First-principles data

[r2SCAN] ScTi2VO6 in R3: formation energy = -3.23 eV atom⁻¹
[r²SCAN+rVV10] barium iridium oxide (Ba3Ir2O9) in No. 167: formation energy = -1.97 eV atom⁻¹
[r²SCAN+D4] Zr2Te2I in No. 164: formation energy = -0.96 eV atom⁻¹
[r2SCAN] Lu3Ti2Pt3 intermetallic in No. 193: formation energy = -1.03 eV atom⁻¹
[r2SCAN] Ba24Zr2TaMoO32 in P4/mmm: formation energy = -2.87 eV atom⁻¹
[r2SCAN] calcium tungsten oxide (Ca3WO6) in No. 206: formation energy = -3.01 eV atom⁻¹; vs experiment: Ca3WO6 (P21/c): formation enthalpy = -2930 kJ/mol (298 K, thermochemical tables)
[r2SCAN] Al38VN39 in Cm: formation energy = -1.60 eV atom⁻¹
[r2SCAN] barium oxide (Ba5O4) in No. 87: formation energy = -2.39 eV atom⁻¹
[r2SCAN] ramsdellite TiO2: formation energy = -3.27 eV atom⁻¹; vs experiment: TiO2 (rutile, P42/mnm): formation enthalpy = -945 kJ/mol, or -3.26 eV/atom (298.15 K)
[r²SCAN+rVV10] YBiS3 in P213: formation energy = -1.37 eV atom⁻¹
[HSE06] BaZn3(NH2)3ClF4 in P1: formation energy = -1.41 eV atom⁻¹
[r2SCAN] Ti16Cu11P16S8 in No. 164: formation energy = -0.96 eV atom⁻¹
[r2SCAN] BaSc4Os2SnGe in P4/nmm: formation energy = -0.65 eV atom⁻¹
[r2SCAN] niobium molybdenum boride (NbMoB4) in No. 191: formation energy = -0.51 eV atom⁻¹
[r²SCAN+D4] gallium aluminum iridium telluride (GaAlIr2Te8) in No. 10: formation energy = -0.29 eV atom⁻¹
[r²SCAN+U] SrLa15Ni8O24F16 in No. 1: formation energy = -3.31 eV atom⁻¹